Simulation summary

According to EAM (force field), ordered W₂.₅Mo₀.₅Ni (P4̄m2, No. 115) has a compression modulus of 258 GPa.
At the GGA-PBEsol level, the neutral Nb vacancy in Nb₂VO₆ (P4₂/mnm, No. 136) (relative to the pure elements, supercell of 36 atoms) (remark: not the ground state) shows an E_form of 3.47 eV.
At the OFR2 level, a slab cut parallel to the (101̄1) plane of Cr₈Ru₅ (t ≈ 8 Å, outermost Cr atoms replaced with Ta) shows a density of states within about 0.2 eV of the Fermi energy of 1.220 states/eV per atom.
According to AM05, Nb₂AlC MAX phase has a density of states within about 0.4 eV of the Fermi energy of 0.361 states/eV per atom.
At the r²SCAN level, FePtO3 (Cmmm) shows a net spin moment of 0.62 μB/atom.
According to r2SCAN+rVV10, In₂Ga₅P₆As (P1, No. 1) has a computed largest gap near E_F of 1.518 eV and a computed electronic gap between occupied and empty levels of 1.518 eV.
According to GGA-PBEsol, K₂Li₄LuScSb₄ (C2/m, No. 12) has a mean bond length at the Lu site for 12-fold coordination of 3.114 Å and a mean bond length at the Sc site for 12-fold coordination of 3.091 Å.
At the rVV10 level, substitutional Sb on the S site (site 3 of 7) in P₂S₇ (P1̄, No. 2) (1 of 28 replaced) shows a M_tot per cell of 1 μ_B and a maximum site-projected spin moment of 0.276 μ_B.
According to MS0, substitutional As on the S site (site 2 of 5) in ordered PbS₀.₆₂₅Se₀.₃₇₅ (Pm, No. 6) (1 of 10 replaced) (remark: doubtful: it includes the strain energy of another functional's geometry) has a ΔE_sub of 1.56 eV.
According to N12, substitutional Hg on the Cu site in stannite Cu₂CdSnS₄ (I4̄2m, No. 121) (1 of 8 replaced) has a computed electronic gap between occupied and empty levels of 0.000 eV.
At the r²SCAN level, a neutral H interstitial in Ca2Pd3Au (R-3m) (24-atom cell, from the pure elements) shows an E_form of 0.07 eV.
At the r²SCAN level, the (100) surface of PdZrAs2 (P4/nmm) (9.7 Å film) shows a specific surface energy of 1.27 J/m2.
According to r²SCAN, the (100) surface of Co2Pt5Ni3 (C2/m) (4.1 Å film) has a specific surface energy of 2.23 J/m2.
At the HSE level, a (110) film of AuAg8 (about 12 Å thick ({100} on the underlying cubic axes), with In for the outermost Ag) shows a density of states within about 0.2 eV of the Fermi energy of 0.320 states/eV per atom.
At the r2SCAN+D3(BJ)-ATM+SOC level, substitutional Ge on the P site (site 2 of 5) in SbP₅ (Cm, No. 8) (1 of 30 replaced) (remark: doubtful: it includes the strain energy of another functional's geometry) shows a ΔE_sub of -0.01 eV.
According to GGA-PBEsol, the (010) surface of Sn3GeSe4 (P2/c) (16.6 Å film) has a specific surface energy of 0.33 J/m2.
According to r²SCAN, the LaIrAl(0 1 0) surface (Pnma, No. 62) (film thickness 4.2 Å) has an average nearest-neighbor distance of 2.542 Å, a height difference between the highest and lowest nuclei in the film of 3.007 Å and a closest atom–atom distance of 2.469 Å.
At the GGA-PBEsol level, the TaAlSi(0001) surface (P3₂12, No. 153) (film thickness 6.7 Å) shows a density of states within about 0.2 eV of the Fermi energy of 0.697 states/eV per atom.
At the r²SCAN level, a neutral Ag vacancy in Mg2YAg (F-43m) (32-atom cell) shows a density of states within about 0.4 eV of the Fermi energy of 0.548 states/eV per atom.
According to GW (G₀W₀@r2SCAN), substitutional Nb on the Ga site in 2H β-GaSe (1 of 16 replaced) has a computed largest gap near E_F of 1.067 eV and a computed electronic gap between occupied and empty levels of 1.067 eV. As measured, undoped GaSe (P63/mmc) has a band gap of 2.0 eV.
At the GGA-PBEsol level, Ti substituting for Sr in SrCu2O3 (Cmmm) (1 in 6) (remark: doubtful) shows a ΔE_sub of 0.08 eV.
At the r²SCAN level, V₂Ni₃ (Cmcm, No. 63) shows a net spin moment of 0.39 μB/atom.
At the HSE level, NiCu₂Al (I4/mmm, No. 139) shows a computed electronic band gap of 0.00 eV.
At the HSE level, the (110) surface of Hf5In3 (P4/mmm) (8.7 Å film) shows a work function Φ of 3.95 eV.
According to GGA-PBEsol, the (11-20) surface of InGa4P2Sb3 (R3m) (4.2 Å film) has a specific surface energy of 0.46 J/m2.
At the HSEsol level, the ordered In₀.₅Ga₀.₅As₀.₇₅Sb₀.₂₅(0 1 0) surface (Cm, No. 8) (film thickness 4.2 Å) shows a computed minimum vertical band gap of 2.216 eV.
At the r2SCAN+rVV10 level, TaRh (Pmma, No. 51) shows a density of states within about 0.4 eV of the Fermi energy of 0.781 states/eV per atom.
According to HISS, the Y₂GaTe(0 0 1) surface (Cmcm, No. 63) (film thickness 8.2 Å) (remark: doubtful: it includes the strain energy of another functional's geometry) has a specific surface energy of 1.13 J/m2.
According to HSE, P substituting for Te in Y4C2Te (P21/m) (1 in 4) has a density of states within about 0.4 eV of the Fermi energy of 0.394 states/eV per atom.
At the r²SCAN level, substitutional Pb on the In site (site 1 of 2) in In₂GaAl₃P₆ (P3m1, No. 156) (1 of 6 replaced) (remark: doubtful) shows a M_tot per cell of 0.125 μ_B and a maximum site-projected spin moment of 0.017 μ_B.
According to r²SCAN, substitutional Ga on the Ta site (14-fold site) in Ta₂Se (P4/nmm, No. 129) (1 of 16 replaced) has a density of states within about 0.4 eV of the Fermi energy of 0.526 states/eV per atom.
According to GGA-PBEsol, ordered Zr₂FePtSb₁.₅As₀.₅ (C2, No. 5) has an E_f of -0.85 eV per atom.